Computed values

Compound  Symmetry  Case  Theory  Remark  Result  lab value
ordered W$_{0.25}$Mo$_{0.75}$Te$_{2}$  P$\bar{6}$m2, #187  neutral V$_\text{Te}$ (site 1 of 4), calculated in a cell of 36 atoms  HSE06@PBE  -  calculated largest gap near E$_{F}$ 0.974 eV; calculated energy gap between occupied and unoccupied states 0.974 eV; total magnetic moment per cell 2 μ_B; maximum local spin moment 0.605 μ_B  -
ThBaBr$_{6}$  Pmma, #51  neutral Ba$_\text{i}$, calculated in a cell of 32 atoms  PBE0  doubtful: the k-mesh, or the interpolation on it, may be too coarse  calculated largest gap near E$_{F}$ 3.293 eV; calculated energy gap between occupied and unoccupied states 1.776 eV  -
ordered Mg$_{0.4}$Cd$_{0.6}$Te  P1, #1  -  DFT (LDA)  -  calculated largest gap near E$_{F}$ 0.877 eV; calculated energy gap between occupied and unoccupied states 0.877 eV  Mg0.4Cd0.6Te (alloy, F-43m): band gap = 2.35 eV (film, 5 K)
PbSnSTe  R3m, #160  Al$_\text{Pb}$, 1 out of 7  DFT-PBE  -  calculated largest gap near E$_{F}$ 0.658 eV; calculated energy gap between occupied and unoccupied states 0.000 eV  -
HfFe$_{2}$ZnO$_{6}$  R3, #146  -  PBEsol+U  -  calculated largest gap near E$_{F}$ 2.265 eV; calculated energy gap between occupied and unoccupied states 2.265 eV  -
Al$_{5}$GaN$_{6}$  Cm, #8  neutral Ga$_\text{Al}$ (site 1 of 5), calculated in a cell of 36 atoms  HSE06@PBE  -  calculated largest gap near E$_{F}$ 5.172 eV; calculated energy gap between occupied and unoccupied states 5.172 eV  -
ordered InGa$_{0.5}$Al$_{0.5}$O$_{3}$  P$\bar{6}$m2, #187  neutral Al$_\text{i}$, calculated in a cell of 30 atoms  DFT (LDA)  -  calculated largest gap near E$_{F}$ 2.160 eV; calculated energy gap between occupied and unoccupied states 0.000 eV  -
GaTe (gallium telluride)  -  S$_\text{Te}$ in a sheet, 1 out of 18  DFT-HSE06  -  calculated largest gap near E$_{F}$ 2.320 eV; calculated energy gap between occupied and unoccupied states 2.320 eV  -
alpha-beryllium chloride  Ibam, #72  neutral Be$_\text{i}$, calculated in a cell of 30 atoms  mBJ  -  calculated largest gap near E$_{F}$ 5.747 eV; calculated energy gap between occupied and unoccupied states 5.747 eV  -
B$_{4}$C$_{4}$CaPb  #97  Ca$_\text{Pb}^{0}$ center, calculated in a cell of 40 atoms  BLYP  -  calculated largest gap near E$_{F}$ 0.521 eV; calculated energy gap between occupied and unoccupied states 0.521 eV  -
ordered GaTe$_{0.5}$Se$_{0.5}$  P3m1, #156  neutral Se$_\text{Te}$ (site 1 of 2), calculated in a cell of 32 atoms  HSE06@PBE  -  calculated largest gap near E$_{F}$ 0.791 eV; calculated energy gap between occupied and unoccupied states 0.791 eV  GaTe0.5Se0.5 (alloy, monoclinic, C2/m): band gap = 1.8 eV (nanostructure, photoluminescence)
Cs2Rb2Cl3Br  Pmm2  neutral Cl vacancy (next to 2 Br, 4 Cl, 4 Cs and 4 Rb), under +0.8% of biaxial strain in the (100) plane ({110} on the underlying tetragonal axes), 32-atom cell  DFT-r2SCAN  -  calculated largest gap near E$_{F}$ 4.156 eV; calculated energy gap between occupied and unoccupied states 0.568 eV  -